Calculated properties

* YScO3 in P3m1, on the lattice of LaScO3: r2SCAN calculated band gap 3.82 eV [experiment: YScO3 (amorphous): band gap = 6.0 eV (film)]
* Li₂NbAsO₆ in R3: PW91 electron effective mass 1.16 m_e
* Zr₂CN in P4mm: LDA density of states within about 0.4 eV of the Fermi level 0.261 states/eV per atom
* Co₃NiSi₈ in Pmmm: r2SCAN density of states within about 0.4 eV of the Fermi level 0.255 states/eV per atom
* ZnNi2O4 in Fd-3m, spins alternating (001) planes: PBEsol volume 9.7 Å³/atom
* LaTaO4 in P2/c: WC hole mass (harmonic mean over directions) 1.862 m_e
* SrFe₂P₄O₁₄ in P-1, under biaxial strain of +1.5% in the (001) plane: PBEsol (remark: not the ground state) longest distance from Fe to its first shell of neighbours 2.133 Å, strain normal to the (001) plane -1.237 %
* K₃TeF in Pm-3m, under biaxial strain of -2.4% in the (001) plane: PBEsol hole mass (harmonic mean over directions) 0.619 m_e, energy relative to the unstrained cell 6.223 meV/atom, mean in-plane stress, positive in tension -1.434 GPa
* NaLaTi2O6 in P4/mmm, -1.6% uniaxial strain along [110]: PET-OMAD-S+D3(BJ) (machine-learned potential) energy relative to the unstrained cell 2.322 meV/atom, uniaxial stress, positive in tension -4.057 GPa
* ReWS₂Se₂ in P3m1, pressure: 6 GPa: PBE density of states within about 0.2 eV of the Fermi level 0.407 states/eV per atom
* Na₃AuH₄O₄ in Cm: PBEsol mean distance from the Au site to its 8 nearest neighbours 2.456 Å
* CsSrBr₃ in Pnma: r2SCAN calculated smallest direct gap 5.057 eV
* ordered RuCl₁.₅Br₁.₅ in Amm2, under biaxial strain of +0.8% in the (001) plane: rVV10 density of states within about 0.2 eV of the Fermi level 0.758 states/eV per atom, energy relative to the unstrained cell 0.728 meV/atom, mean in-plane stress, positive in tension 0.460 GPa
* ordered Zr₀.₅Ti₀.₅N in P4/mmm, under biaxial strain of -0.8% in the (001) plane: LAK density of states within about 0.2 eV of the Fermi level 0.420 states/eV per atom, mean Fermi velocity 7.264 10⁵ m/s, energy relative to the unstrained cell 3.080 meV/atom, mean in-plane stress, positive in tension -5.321 GPa
* AgCrSeTe in R3m, +1.5% biaxial strain in the (0001) plane: optB88-vdW magnetic moment 0.75 μB/atom
* Sc₄Y₃N₇ in Cm: r2SCAN (remark: doubtful: it includes the strain energy of another functional's geometry) formation energy -2.07 eV/atom
* SiP, 2D sheet, both in-plane lattice constants changed by -2%: r2SCAN ionization potential 5.99 eV
* Lu2ScTiO6 in I4/m: PBE density of states at the Fermi level 0.463 states/eV per atom, spin polarisation near the Fermi level 81.91 %, largest spin moment on one atom 0.427 μB
* alpha-quartz SiO2 in P3221, +2.4% biaxial strain in the (0001) plane: r²SCAN+D4 volume 13.0 Å³/atom [experiment: unstrained SiO2 (P3221): volume = 12.56 Å³/atom (diffraction)]
* grattarolaite (Fe3PO7) in R3m: LDA (remark: not the ground state) volume 11.4 Å³/atom [experiment: volume = 11.54 Å³/atom (diffraction)]
* Sn₃PtS₇Se in R3m: HSE06@PBE calculated band gap 1.46 eV
* hcp Al in P6₃/mmc, +3% [1-100]/[11-20] shear strain: LDA energy relative to the unstrained cell 0.939 meV/atom, shear stress 0.965 GPa
* Mg₃Se₂Te in P3m1, under biaxial strain of -0.75% in the (0001) plane: HSE06 calculated band gap 2.52 eV
* InGaPSb in I-4m2: SCAN (remark: doubtful: it includes the strain energy of another functional's geometry) energy relative to the Pmm2 order 6.729 meV/atom
* CdHgPb3Se5 in Imm2: PBE formation energy -0.37 eV/atom
* ZnAl2ZrN4 in Pm: HSE06@PBE calculated band gap 3.74 eV
* SnVS₂Se₂, 2D sheet, lattice parameters set to SnHfS₂Se₂ values: PBEsol magnetic moment 0.10 μB/atom
* hexagonal La2O3 in P-3m1, +1% uniaxial strain along [0001]: GW (G0W0@PBEsol) calculated band gap 5.50 eV [experiment: unstrained La2O3 (P-3m1): band gap = 6.0 eV]
* SrFe₂SnO₆ in P4/mmm: r2SCAN (remark: doubtful) density of states within about 0.2 eV of the Fermi level 0.286 states/eV per atom
* CuI₂ in P4/mmm: SCAN (remark: doubtful) density of states within about 0.2 eV of the Fermi level 0.492 states/eV per atom
* rutile MoO₂: PBE lattice constant a 4.668 Å, lattice constant c 3.196 Å, density 6.100 g/cm³, mean distance to the nearest neighbour 2.013 Å, shortest distance from Mo to its first shell of neighbours 2.013 Å, longest distance from Mo to its first shell of neighbours 2.053 Å [experiment: a = 4.847, c = 2.814 Å (diffraction); MoO2 (distorted rutile, P21/c): density = 6.47 g/cm³]
* Al₃P₂As in Imm2: PBEsol formation energy -0.53 eV/atom